We ran DFT-LDA on In2Se [P-3m1] (-0.5% biaxial strain in the (11-20) plane) and found that its V/N is 25.7 Å³/atom.
We ran SG4 on Ba₂CN₂Br₂ [C2/m] and found that its V/N is 25.9 Å³/atom.
We ran MS1 on Hf₂SiGeO₈ [I4̄m2] and found that its V/N is 11.2 Å³/atom.
When NbAu₂ [I4/mmm] is calculated with DFT (r2SCAN), the V/N is 17.4 Å³/atom. In the lab, NbAu2 (P6/mmm) shows a volume of 16.69 Å³/atom (diffraction).